First-principles data

LaIr2Ge2 [P4/nmm] by DFT (r2SCAN) => theoretical density 11.87 g/cm^3, energy relative to the most stable decomposition products -62 meV atom⁻¹, atomisation energy per atom 6.05 eV atom⁻¹, Fermi-level density of states 0.52 per eV per atom
Y6TaO12 [R-3] by r2SCAN+rVV10 => polarised reflectance contrast ΔR at 1064 nm 0 points
Th2Pd [I4/mcm], (110) surface by DFT (r2SCAN) => surface energy γ 1.42 J m⁻²
AgIn5S8 [R-3m] by r2SCAN+rVV10 => enthalpy of formation -0.69 eV atom⁻¹
Ba3Fe3TaSi2O14 [P321, No. 150] by hybrid DFT (HSE06) => calculated energy gap 4.11 eV
Ga2VO4 [Imma, No. 74] by Boltzmann equation in r2SCAN+U (remark: without scattering by electrons or spins) => r2SCAN+U Boltzmann-transport phonon thermal conductivity anisotropy factor (highest/lowest direction) at T = 300 K 1.12, smallest principal value of the lattice thermal conductivity tensor at 300 K from the Boltzmann transport equation with r²SCAN+U 22.90 W m-1 K-1, average lattice thermal conductivity at 300 K from the Boltzmann transport equation with r2SCAN+U 23.83 W m-1 K-1
SrZn2(AsO4)2 [P21/c, No. 14] by DFT (r2SCAN) => r2SCAN BTE mean free path Λ50 at 50% thermal conductivity accumulation at 300 K 18.8 nm, r2SCAN BTE 4ph share of heat-carrying phonon scattering at T = 300 K 25.9 %
Mg2CdSe3 [Cc, No. 9] by r2SCAN+rVV10 => a-axis lattice thermal conductivity at 300 K (r2SCAN, phonon BTE) 5.54 W m-1 K-1, component of the lattice thermal conductivity tensor along b at 300 K (DFT-r2SCAN, BTE) 4.89 W m-1 K-1, κL along c at 300 K (r2SCAN-BTE) 5.57 W m-1 K-1, r2SCAN BTE mean free path Λ50 at 50% thermal conductivity accumulation at 300 K 118.5 nm, κL (avg., isotopically pure, 300 K, r2SCAN-BTE) 5.44 W m-1 K-1, r2SCAN BTE 4ph share of heat-carrying phonon scattering at T = 300 K 15.8 %
InNb3O9 [P21], (10-2) surface by DFT (r2SCAN) => surface energy γ 0.80 J m⁻²
YNi2Ga2 [I4/mmm, No. 139] by r2SCAN+rVV10 => enthalpy of formation -0.59 eV atom⁻¹
MnCr2O4 [Fd-3m] by r2SCAN+U => incompressibility 187 GPa [experiment: bulk modulus 212 GPa (powder, 300 K, synchrotron XRD in helium-loaded diamond-anvil cell)]
Ba3Al2Sn2 [Immm] by r2SCAN+rVV10 => theoretical density 4.70 g/cm^3, energy relative to the most stable decomposition products -5 meV atom⁻¹, atomisation energy per atom 3.67 eV atom⁻¹, Fermi-level density of states 0.35 per eV per atom
SrCaLaBiO6 [P21, No. 4] by r2SCAN, static, by perturbation theory => static Kurtz–Perry effective NLO coefficient dKP 0.73 pm/V, max. static d_eff (all polarizations parallel) 1.05 pm/V
CaCu5 [P6/mmm, No. 191], (10-10) slab by DFT (r2SCAN) => surface energy γ 1.27 J m⁻²
ScV2O4 [I41/amd, No. 141] by r2SCAN+U => modulus of rigidity (G) 51 GPa, elastic modulus 140 GPa
ScMn6Sn6 [P6/mmm, No. 191], (0001) slab by DFT (r2SCAN) => surface energy γ 0.80 J m⁻²
CaGe(BO3)2 [R-3, No. 148] by Boltzmann equation in r2SCAN => r2SCAN BTE coherent share of κ_lat at 300 K 2.15 %, highest-to-lowest directional ratio of lattice thermal conductivity κl at 300 K obtained by solving the BTE with r2SCAN force constants 1.85, lowest directional κL at 300 K (r2SCAN, phonon BTE) 8.37 W m-1 K-1, average phonon linewidth-to-frequency ratio at 300 K from the Boltzmann transport equation with r2SCAN 1.09 %, r2SCAN direction-averaged lattice thermal conductivity κL at 300 K 13.09 W m-1 K-1
Gd2ZrO5 [P21/c] by hybrid DFT (HSE06) => calculated energy gap 5.53 eV
orthorhombic zinc silicon nitride [Pna21, No. 33], wavelength: 248, thickness: 2000, diameter: 80, bias: 5, gap: HSE06, bands: semilocal, electron mobility: 10000 by HSE06, without spin-orbit coupling (remark: with an input set by hand) => calculated photodiode band gap 4.85 eV
AgAlSeS [I212121, No. 24] by HSE06+D3 => net spin moment 0.00 μB per atom
K2GeF6 [P-3m1] by DFT (r2SCAN) => net spin moment 0.00 μB per atom
SbSiTe3 [R-3, No. 148] by AMSET without the carriers' screening of phonons (r2SCAN's bands fitted to HSE06's, with spin-orbit coupling) => thermoelectric power from AMSET for 10¹⁹ holes/cm³ at 600 K 374 μV K⁻¹, 1/τ_POP (holes, pure crystal, 600 K) 118.3 per ps, relative contribution of polar optical phonons to hole scattering in the pure crystal at 600 K 89 %, AMSET-predicted p-type electrical conductivity at a carrier density of 10¹⁹ cm⁻³ and T = 600 K 38 S/cm
KCuThS3 [Cmcm, No. 63], (0 1 0) slab by DFT (r2SCAN) => surface energy γ 0.31 J m⁻²
Hf2AlGe3 [Amm2, No. 38] by DFT (r2SCAN) => calculated energy gap 0.00 eV